HfTi4N5 (space group R-3m) by LDA (remark: doubtful: it includes the strain energy of another functional's geometry) => formation enthalpy -2.16 eV/atom
TiZr2HfSi8 (space group Cm, monoclinic) by r2SCAN+rVV10 (remark: doubtful: it includes the strain energy of another functional's geometry) => formation enthalpy -0.62 eV/atom
GaInSc2N4 (space group Pmm2, orthorhombic) by PBE => formation enthalpy -0.81 eV/atom
zinc blende tin telluride by r2SCAN (remark: doubtful: it includes the strain energy of another functional's geometry) => formation enthalpy 0.06 eV/atom [experimental value: SnTe (cubic, Fm-3m): formation enthalpy -61.1 kJ/mol]
ordered InSe0.5S0.5 (space group R3m, rhombohedral) by vdW-DF-cx => formation enthalpy -0.53 eV/atom
W6C5 (space group C2/m, monoclinic) by r2SCAN (remark: doubtful: it includes the strain energy of another functional's geometry) => formation enthalpy 0.11 eV/atom
L10 FeNi (space group P4/mmm) by PBE => formation enthalpy -0.07 eV/atom
PtCu3 (space group Pm-3m) by PBEsol => formation enthalpy -0.12 eV/atom [experimental value: formation enthalpy -43.2 kJ/mol]
PbLi2O2 (space group C2/c, monoclinic) by SevenNet-l3i5 (machine-learned potential) (remark: doubtful: it relaxed to a cell whose proportions differ from the given one's by over 8%) => formation enthalpy -1.43 eV/atom
CsTaSe3 (space group P63mc) by SevenNet-0 (machine-learned potential) => formation enthalpy -1.01 eV/atom
In4GaPAs4 (space group I4mm) by PBE => formation enthalpy -0.01 eV/atom
Ni2CoFe (space group Pmmm, orthorhombic) by SevenNet-0 (machine-learned potential) => formation enthalpy -0.01 eV/atom
HfSiC2 (space group P3m1, trigonal) by PBEsol => formation enthalpy -0.06 eV/atom
ordered Ti0.5Hf0.5 (space group Pmm2, orthorhombic) by PBE (remark: doubtful: it includes the strain energy of another functional's geometry) => formation enthalpy 0.02 eV/atom
Pb2Ba3 (space group P4_32_12, tetragonal) by PBE+D3 (remark: doubtful: it includes the strain energy of another functional's geometry) => formation enthalpy -0.58 eV/atom
NbCo2 (space group P63/mmc) by PBEsol => formation enthalpy -0.20 eV/atom [experimental value: NbCo2 (Fd-3m): formation enthalpy -13.7 kcal/mol (298 K)]
Ga2CaH2 (space group P-3m1, trigonal) by PBEsol => formation enthalpy -0.41 eV/atom
BaSrZnAs2 (space group P3m1) by PBEsol => formation enthalpy -0.80 eV/atom
Hf2GeSiTe2 (space group P-4m2, tetragonal) by PET-MAD-S 1.6 (machine-learned potential) (remark: doubtful: it relaxed to a cell whose proportions differ from the given one's by over 8%) => formation enthalpy -0.78 eV/atom
lanthanum aluminate (LaAlO3) (space group Imma, orthorhombic) by PBEsol (remark: doubtful: it includes the strain energy of another functional's geometry) => formation enthalpy -3.41 eV/atom [experimental value: La2Al2O6 (R-3c): formation enthalpy -3588 kJ/mol, or -3.7185 eV/atom (298 K)]
rock salt lutetium monotelluride (space group Fm-3m, cubic) by PBEsol => formation enthalpy -1.10 eV/atom
V2MoN3 (space group Immm) by PBE => formation enthalpy -0.65 eV/atom
VAlO3 (space group R-3) by r2SCAN (remark: doubtful: it includes the strain energy of another functional's geometry) => formation enthalpy -2.99 eV/atom
CoPt3Si4 (space group Pm) by r2SCAN (remark: doubtful: it includes the strain energy of another functional's geometry) => formation enthalpy -0.65 eV/atom
yttrium orthoaluminate (YAlO3) (space group R-3c, rhombohedral) by r2SCAN (remark: doubtful: it includes the strain energy of another functional's geometry) => formation enthalpy -3.68 eV/atom [experimental value: YAlO3 (perovskite, Pnma): formation enthalpy -1813.4 kJ/mol (298 K)]
Pb3SnSe2Te2 (space group Pm, monoclinic) by LDA => formation enthalpy -0.44 eV/atom
MoWVSi6 (space group Fmm2, orthorhombic) by PBE => formation enthalpy -0.42 eV/atom
Sc2SeTe2 (space group Cm, monoclinic) by r2SCAN (remark: doubtful: it includes the strain energy of another functional's geometry) => formation enthalpy -1.35 eV/atom
ordered ZnS0.5Se0.5 (space group Cm, monoclinic) by WC (remark: doubtful: it includes the strain energy of another functional's geometry) => formation enthalpy -0.76 eV/atom
Sn2Si4C5Ge (space group Pm, monoclinic) by LDA (remark: doubtful: it includes the strain energy of another functional's geometry) => formation enthalpy 0.21 eV/atom
Ba2SrTi3O9 (space group P4mm) by PBE => formation enthalpy -3.11 eV/atom
NbHfC2 (space group P4/mmm, tetragonal) by r2SCAN => formation enthalpy -0.92 eV/atom